When ZnSiSb2 (I-42d) is calculated with HSE06 hybrid DFT, the total magnetic moment per atom is 0.00 μB/atom.
We ran Boltzmann equation in r2SCAN on rutile germanium(IV) oxide (temperature: 300) and found that its avg. lattice thermal conductivity (LTC) at 300 K with the r2SCAN meta-GGA is 46.7 W m⁻¹ K⁻¹, its r2SCAN BTE phonon thermal conductivity κ_ph in the direction of poorest heat conduction at 300 K is 39.01 W m⁻¹ K⁻¹, its anisotropy factor κ_lat(max)/κ_lat(min) at T = 300 K from the BTE with the r2SCAN meta-GGA is 1.60, its average relative linewidth ⟨Γ/ω⟩ at 300 K from the r2SCAN phonon Boltzmann equation is 0.86 % and its Wigner coherence term as a fraction of the total lattice thermal conductivity at 300 K (r2SCAN, Boltzmann transport) is 0.56 %. Experiment gives GeO2 (P42/mnm) a thermal conductivity of 52.9 W/(m K) (film, 1100 nm, along c, 300 K, time-domain thermoreflectance).
We ran r2SCAN meta-GGA on Sc2Si2O7 (P21/c) and found that its bulk modulus is 160 GPa.
We ran r2SCAN meta-GGA on CdTe₂ (Pnnm, No. 58) and found that its ρ_calc is 6.28 g cm⁻³, its E_compound − E_competing phases is 102 meV atom⁻¹ and its cohesive energy is 2.15 eV atom⁻¹.